Computed values

Crystal; Symmetry; System; Method; Result; experiment
Fe2CoPd9; P4/mmm; shear strain of +6.75% between the [001] and [100] directions; PBEsol; "density of electronic states g(E) within roughly 0.4 eV on either side of the Fermi level 1.133 states/eV per atom; spin polarization near the Fermi level -52.48 %; maximum atom-resolved spin moment 3.225 μ_B; energy difference ΔE with respect to the unstrained lattice 21.81 meV atom⁻¹; tangential stress 7.467 GPa"; -
hexalithium uranate; R-3m; +3% (0001) biaxial strain; PBEsol; "energy difference ΔE with respect to the unstrained lattice 11.21 meV atom⁻¹; mean biaxial stress (tension positive) 5.051 GPa"; -
orthorhombic sodium fluoborate; -; [001] axis strained uniaxially by +1.2%; LDA; volume per atom 11.1 Å^3/atom; unstrained NaBF4 (Cmcm): volume = 12.11 Å³/atom (diffraction)
ScInAlN3; P3m1; -; LDA; hole effective mass (harmonic mean over directions) 0.522 m_0; -
CaMgRh2Si2; P-3m1; -; PET-OMat-S (machine-learned potential); bulk elastic modulus 85 GPa; -
MgY2Ag; P4mm; -; HSE06; density of electronic states g(E) within roughly 0.4 eV on either side of the Fermi level 0.826 states/eV per atom; -
ordered In2Se0.5S0.5; R-3m; at 1 gigapascals; OFR2; density of electronic states g(E) within roughly 0.4 eV on either side of the Fermi level 0.339 states/eV per atom; -
ordered TiSi0.75Ge0.25; P2/m; [100] axis strained uniaxially by +4.5%; r²SCAN+rVV10; calculated energy band gap 0.00 eV; -
LaFe3Ge2; P6_3/mmc; spin-restricted; r²SCAN; "density of electronic states g(E) within roughly 0.4 eV on either side of the Fermi level 1.377 states/eV per atom; E − E_FM (reference started ferromagnetic) 849.1 meV per Fe atom"; -
GeSn3S6Te2; P3m1; shear strain of +2.25% between the [11-20] and [1-100] directions; rev-vdW-DF2; "energy difference ΔE with respect to the unstrained lattice 0.642 meV atom⁻¹; tangential stress 0.423 GPa"; -
CsCdCl2Br; P4/mmm; -; HSE06; E_form -1.54 eV per atom; -
Be2Mg3Se2Te3; R3m; +1% (0001) biaxial strain; PET-OMat-S (machine-learned potential); "energy difference ΔE with respect to the unstrained lattice 1.342 meV atom⁻¹; mean biaxial stress (tension positive) 0.755 GPa"; -